{"formula": "Ti3CN2", "sg": "P-3m1", "case": "C_N (q = 0) defect, relative to the pure elements, supercell of 24 atoms", "xc": "AM05", "remark": "doubtful: it includes the strain energy of another functional's geometry", "E_form [eV]": 1.65}
{"formula": "TaW2MoSe8", "sg": "Pmm2", "case": "neutral Se vacancy (site 3 of 4), 24-atom cell", "xc": "optB88-vdW", "near-Fermi-level density of states (DOS, window half-width ≈ 0.4 eV) [states/eV per atom]": 0.178}
{"formula": "InGaSb2", "sg": "P3m1", "case": "(11-20) surface, film thickness 9.1 Å", "xc": "r2SCAN+rVV10", "remark": "doubtful: it includes the strain energy of another functional's geometry", "surface energy γ [J/m²]": 0.49}
{"formula": "WS2", "case": "V_S (q = 0) defect in a sheet, +1.2% in-plane biaxial strain, 36-atom supercell", "xc": "HSEsol", "ionization potential [eV]": 6.12}
{"formula": "Li2TaNbO6", "sg": "R3", "case": "Li_Ta (q = 0) defect, 40-site supercell", "xc": "RPBE", "M_tot per cell [μB]": 4, "maximum atom-resolved spin moment [μB]": 0.829}
{"formula": "CdHgS2", "sg": "P3m1", "case": "(11-20) surface, film thickness 8.3 Å", "xc": "HSE06@PBE", "ionization potential [eV]": 6.54}
{"formula": "BiVS2Se2", "sg": "Pm", "case": "sheet, 1 monolayer", "xc": "PBE+D3(BJ)", "E_f [eV/atom]": -0.36}
{"formula": "Be3ZnO3Se", "sg": "Pm", "xc": "DFT-PBEsol", "cell parameter a [Å]": 5.155, "unit cell dimension b [Å]": 3.133, "unit-cell edge length c [Å]": 5.395}
{"formula": "AgCu", "sg": "C2/m", "case": "(001) surface, film thickness 4.3 Å", "xc": "DFT-PBEsol", "near-Fermi-level density of states (DOS, window half-width ≈ 0.2 eV) [states/eV per atom]": 0.331}
{"formula": "MnS", "sg": "Fm-3m", "case": "(110) surface, film thickness 10.1 Å", "xc": "DFT-PBEsol", "remark": "doubtful: it includes the strain energy of another functional's geometry", "surface energy γ [J/m²]": 1.03}
{"formula": "Sr3As4", "sg": "Fdd2", "case": "(010) surface, 8.9 Å film", "xc": "rev-vdW-DF2", "electron affinity (EA) [eV]": 2.77}
{"formula": "monoclinic InSe", "sg": "C2/m", "case": "sheet, 2 layers", "xc": "HSE06@PBE", "computed band gap E_g [eV]": 2.08, "experiment": "InSe (gamma, layered, R3m): optical gap = 1.9 eV (few layers, 2 layers, photoluminescence)"}
{"formula": "AlIn5P5As", "sg": "P1", "xc": "DFT-PBE", "harmonic mean of the directional hole effective masses [mₑ]": 0.172, "mixing enthalpy with respect to R3 In6P5As and R3 Al6P5As [meV/atom]": 5.613}
{"formula": "Ga3AlAs4", "sg": "Cm", "case": "(010) surface, 4.0 Å film", "xc": "DFT (LDA)", "average nearest-neighbour interatomic distance [Å]": 2.382, "slab thickness d between the centres of the outermost atoms [Å]": 2.479, "shortest interatomic distance [Å]": 2.377}
{"formula": "NbWMo", "sg": "Fmm2", "case": "(010) surface, film thickness 9.0 Å", "xc": "DFT-PBEsol", "average nearest-neighbour interatomic distance [Å]": 2.700, "slab thickness d between the centres of the outermost atoms [Å]": 6.805, "shortest interatomic distance [Å]": 2.668}
{"formula": "HfPtGe2", "sg": "Pmn21", "case": "(010) surface, film thickness 11.7 Å", "xc": "DFT-PBEsol", "near-Fermi-level density of states (DOS, window half-width ≈ 0.2 eV) [states/eV per atom]": 0.558}
{"formula": "zinc-blende GaP", "sg": "F-43m", "case": "(110) surface, 11.5 Å film", "xc": "HSE06@PBE", "electron affinity (EA) [eV]": 4.00, "experiment": "electron affinity = 3.45 eV (single crystal, (110) face, cleaved surface, approximate preliminary value, photoemission)"}
{"formula": "PtPd2NiSi4", "sg": "Pm", "xc": "PW91", "remark": "doubtful: it includes the strain energy of another functional's geometry", "E_f [eV/atom]": -0.51}
{"formula": "Pd2In3", "sg": "P-3m1", "case": "(0001) surface, film thickness 5.6 Å", "xc": "DFT-PBE", "vacuum work function [eV]": 4.25}
{"formula": "YSc5N6", "sg": "Cmmm", "case": "(010) surface, film thickness 20.4 Å", "xc": "DFT-r2SCAN", "computed band gap E_g [eV]": 0.35}
{"formula": "Zn3S2Se", "sg": "P3m1", "case": "Bi substituting for Se (site 1 of 2), 1 in 8", "xc": "DFT-r2SCAN", "substitution energy E_sub [eV]": 3.24}
{"formula": "PtSeTe", "sg": "P3m1", "case": "Te_Pt (q = 0) defect, relative to the pure elements, supercell of 27 atoms", "xc": "DFT-PBEsol", "remark": "doubtful: it includes the strain energy of another functional's geometry", "E_form [eV]": 1.43}
{"formula": "ZnAl2Se2Te2", "sg": "C2", "xc": "PW91", "remark": "doubtful: it includes the strain energy of another functional's geometry", "E_f [eV/atom]": -0.65}
{"formula": "K2CdSe2O6", "sg": "R-3m", "xc": "DFT-r2SCAN", "cell parameter a [Å]": 5.710, "unit-cell edge length c [Å]": 18.92, "experiment": "a = 5.697, c = 18.949 Å (298 K, diffraction)"}
{"formula": "Li2AgSb", "sg": "Cmcm", "case": "Bi_Sb defect, on 1 of 8 sublattice sites", "xc": "PBE0@PBE", "computed width of the largest electronic gap close to E_F [eV]": 1.134, "computed E_LUMO − E_HOMO [eV]": 1.134}
{"formula": "CdI2-type HfS2", "case": "with +3% equibiaxial strain applied parallel to (0001)", "xc": "PBE+D3(BJ)", "cell parameter a [Å]": 3.706, "unit-cell edge length c [Å]": 5.729, "experiment": "unstrained HfS2 (CdI2 type, P-3m1): a = 3.635 Å"}
{"formula": "InGaSe3", "sg": "R3m", "case": "sheet, 1 monolayer", "xc": "DFT (LDA)", "remark": "doubtful", "electron affinity (EA) [eV]": 6.01}
{"formula": "ε-Ti2N", "case": "V_Ti (q = 0) defect, 24-atom supercell, N-rich conditions", "xc": "PET-OMat-S (machine-learned potential)", "E_form [eV]": 1.53}
{"formula": "CsKPb2Br6", "sg": "Amm2", "xc": "PBE+D3(BJ)", "remark": "doubtful: it includes the strain energy of another functional's geometry", "mixing enthalpy with respect to Amm2 CsPbBr3 and Amm2 KPbBr3 [meV/atom]": 3.965}
{"formula": "SnSi4C5", "sg": "P3m1", "case": "B_C defect (site 1 of 5), with 20% boron", "xc": "mBJ", "computed E_LUMO − E_HOMO [eV]": 0.000}
{"formula": "In4AlAs2Sb3", "sg": "Cm", "case": "(010) surface, 8.9 Å film", "xc": "PET-MAD-S 1.6 (machine-learned potential)", "surface energy γ [J/m²]": 0.52}
{"formula": "Cs3OI", "sg": "P63/mmc", "xc": "DFT-PBE", "E_f [eV/atom]": -1.32}